DFT results

Within PBE+D3(BJ), PbBi6Te10 [R-3m] (-2.25% biaxial strain in the (0001) plane) is found to have an ε_zz (z normal to the (0001) plane) of 2.518 %. NbS2 [R-3m] was studied in rev-vdW-DF2, where its DOS within ~0.2 eV of E_F equals 0.593 states/eV per atom and its mean carrier speed at the Fermi energy equals 4.395 10⁵ m/s. Within PBE+D3(BJ), TaWSe4 [C2/m] is found to have a minimum first-shell distance around Ta of 2.571 Å and a longest Ta–X distance (X = first-shell neighbor) of 2.591 Å. B2 MgSc [Pm-3m] (on the lattice of MgLu) was studied in vdW-DF-cx (remark: without LO-TO splitting), where its highest-frequency Γ mode without LO–TO splitting equals 238 cm⁻¹. Within PET-OMat-S (machine-learned potential), NaSbTe2 [P3m1] is found to have a second-order elastic constant C44 of 4.46 GPa, a Poisson's ratio (Voigt–Reuss–Hill average) of 0.321, a longitudinal wave speed c_L in a polycrystal of 2.473 km/s, a polycrystalline transverse sound velocity of 1.269 km/s and a θ_D from elastic constants of 122.7 K. KGdIr2S6 [P4/mmm] was studied in r2SCAN (remark: doubtful), where its DOS within ~0.2 eV of E_F equals 0.753 states/eV per atom and its spin polarization near E_F equals 5.37 %. Within r2SCAN, GdTaP2Cl2 [R-3m] is found to have a magnetic moment of 1.2 μ_B/atom. Within r²SCAN+rVV10, Ba2FeWO6 double perovskite [Fm-3m] ((001)-plane biaxial strain: +2%) is found to have a DOS within ~0.2 eV of E_F of 0.237 states/eV per atom, a spin polarization near E_F of -100 % and a maximum local spin moment of 3.773 μ_B. When unstrained Ba2FeWO6 (I4/m) is measured, the ordered moment is 3.49 μB (for Fe, 10 K, neutron powder diffraction). Within PBEsol, LiGeTaO5 [C2/c] is found to have a minimum first-shell distance around O of 1.754 Å and a longest O–X distance (X = first-shell neighbor) of 1.978 Å. Ti8C5 [R-3m] was studied in PBEsol, where its DOS within ~0.4 eV of E_F equals 0.507 states/eV per atom. Within SCAN, CoNiZnSn [P4mm] ((001) plane strained biaxially by +2.4%, remaining dimensions unchanged) is found to have a DOS within ~0.2 eV of E_F of 0.477 states/eV per atom, a spin polarization near E_F of -18.58 % and a maximum local spin moment of 1.459 μ_B. Within SevenNet-0 (machine-learned potential), Ni3ZnB [Pm-3m] is found to have an average volume per atom of 11 Å³ per atom. Within PBE, K3NiSi4 [Pmmn] is found to have a magnetic moment of 0.0 μ_B/atom. Cd3P2 [Pn-3m] was studied in SevenNet-0 (machine-learned potential), where its average volume per atom equals 25 Å³ per atom. As measured, it has a volume of 22.25 Å³/atom (diffraction). RbKCl2 [P4/mmm] (-0.8% uniaxial strain along [001]) was studied in PBE0, where its calculated lowest direct bandgap equals 7.008 eV. Os2B3C [Pmn21] (at 12 GPa) was studied in PBE, where its a equals 2.812 Å, its b equals 8.232 Å, its c equals 4.565 Å, its density equals 13.35 g cm⁻³, its average nearest-neighbor distance equals 1.860 Å and its minimum first-shell distance around B equals 1.665 Å.